{"formula": "ε-CoSi(001) slab", "case": "8.9 Å film", "xc": "optB86b-vdW", "calculated VBM–CBM gap [eV]": 0.00}
{"formula": "CaFeCoAs2(100) slab", "sg": "I-4m2, #119", "case": "7.8 Å film", "xc": "PBE", "remark": "doubtful", "calculated VBM–CBM gap [eV]": 0.00}
{"formula": "MgZnSSe(11-20) slab", "sg": "P3m1, #156", "case": "7.9 Å film", "xc": "PBEsol", "calculated VBM–CBM gap [eV]": 2.62}
{"formula": "HfZrS4", "sg": "C2/m", "case": "sheet, 2 layers", "xc": "HSE06@PBE", "calculated VBM–CBM gap [eV]": 1.98}
{"formula": "AlGa2N3", "sg": "Fmm2, #42", "xc": "HSE06@PBE", "calculated VBM–CBM gap [eV]": 2.10, "measured": "AlGa2N3 (alloy, P63mc): band gap = 4.09 eV (film, photoluminescence peak)"}
{"formula": "PbCdTe2", "sg": "R3m", "case": "sheet, 1 layer", "xc": "PBEsol+D3", "calculated VBM–CBM gap [eV]": 1.07}
{"formula": "CsRbPtCl6", "sg": "F-43m, #216", "xc": "r2SCAN", "calculated VBM–CBM gap [eV]": 2.20}
{"formula": "CaGaGeH(11-20) slab", "sg": "P3m1, #156", "case": "8.3 Å film", "xc": "revPBE", "calculated VBM–CBM gap [eV]": 0.67}
{"formula": "rock-salt PbSe", "xc": "HSE06", "calculated VBM–CBM gap [eV]": 0.65, "measured": "band gap = 0.27 eV (halite)"}
{"formula": "MnP-type WP", "sg": "Pnma", "case": "(100) surface, 8.5 Å film", "xc": "r2SCAN", "calculated VBM–CBM gap [eV]": 0.00, "measured": "bulk WP (Pnma): band gap = 0 eV (a metal, no gap)"}
{"formula": "TaNb2V3N6", "sg": "Amm2, #38", "xc": "r²SCAN+rVV10", "calculated VBM–CBM gap [eV]": 0.00}
{"formula": "PbBr2", "sg": "P-3m1, #164", "case": "2D form, 2 layers", "xc": "PBE0@PBE", "calculated VBM–CBM gap [eV]": 4.21, "measured": "bulk PbBr2 (Pnma): band gap = 4.1 eV (8 K, two-photon excitation spectroscopy)"}
{"formula": "WMoO6", "sg": "Pm", "case": "sheet, 1 layer", "xc": "HSE06@PBE", "calculated VBM–CBM gap [eV]": 2.79}
{"formula": "CoSi2", "case": "(111)-oriented film, about 9 Å thick, with W for the outermost Si", "xc": "PBE", "calculated VBM–CBM gap [eV]": 0.00}
{"formula": "γ-InSe", "sg": "R3m, #160", "xc": "LDA", "remark": "doubtful: the gap is so narrow that the bands may be crossed or inverted", "calculated VBM–CBM gap [eV]": 0.10, "measured": "band gap = 1.29 eV (γ)"}
{"formula": "zinc-blende SiC(110) slab", "case": "9.2 Å film, hydrogen-capped", "xc": "PBE0@PBE", "calculated VBM–CBM gap [eV]": 3.61, "measured": "bulk SiC (β (cubic, 3C), F-43m): band gap = 2.3 eV"}